First-principles data

Formula & Symmetry & System & Functional & Remark & Volume [Å^3/atom] & lab value \\
\hline
GeSi9 & R3m & - & DFT-PBE & - & 20.7 & - \\
TaNSe & P2$_{1}$/c, No. 14 & - & SevenNet-0 (machine-learned potential) & doubtful: it relaxed to a cell whose proportions differ from the given one's by over 8% & 14.5 & - \\
Fe$_{2}$Ni & P$\bar{3}$m1, No. 164 & biaxial ε$_{∥}$ = -1.2%, (0001) plane & CHGNet 0.3.0 (machine-learned potential) & - & 11.3 & - \\
wurtzite GaP & - & biaxial ε$_{∥}$ = +0.75%, (0001) plane & DFT-PBEsol & - & 20.3 & unstrained GaP (F-43m): volume = 20.24 Å³/atom (diffraction) \\